tetragonal ZrNbCN (space group No. 123), -1.5% [001] uniaxial strain | vdW-DF-cx | average DOS within approximately ±0.2 eV of the Fermi level: 0.360 states/eV per atom | mean Fermi velocity ⟨vF⟩: 7.825 10⁵ m/s | E_strained − E_unstrained: 5.571 meV atom⁻¹ | σ (uniaxial, tension positive): -10.49 GPa
tetragonal La2ScAlO6 (space group No. 123), external pressure of 4.5 GPa | optB86b-vdW | calculated Eg^dir: 2.968 eV
rammelsbergite (nickel diarsenide), +2.4% [010] uniaxial strain | GGA-PBEsol | volume per atom: 16 Å3/atom [expt.: unstrained NiAs2 (Pnnm): volume = 16.29 Å³/atom (diffraction)]
zinc monoselenide (ZnSe) | revPBE | GH: 19.21 GPa | aggregate Young's modulus Y (VRH): 50.33 GPa | elastic stiffness c44: 26.38 GPa [expt.: shear modulus = 28.5 GPa (polycrystal), Young's modulus = 70.3 GPa (polycrystal, CVD), C44 = 40.7 GPa (cubic, single crystal, 298 K)]
Na2MgFeF7 (space group Imma) | PBE+U | magnetic moment per atom: 0.5 μ_B/atom
monoclinic Ni4In3Al3 (space group No. 10), -1.2% [100] uniaxial strain | MACE-MPA-0 (machine-learned potential) | E_strained − E_unstrained: 1.523 meV atom⁻¹ | σ (uniaxial, tension positive): -2.598 GPa
w-boron nitride (space group No. 186) | PET-OMAD-S (machine-learned potential) | volume per atom: 6 Å3/atom [expt.: BN (F-43m): volume = 5.91 Å³/atom (diffraction)]
SiSn (space group P-3m1) | GGA-PBE | volume per atom: 28 Å3/atom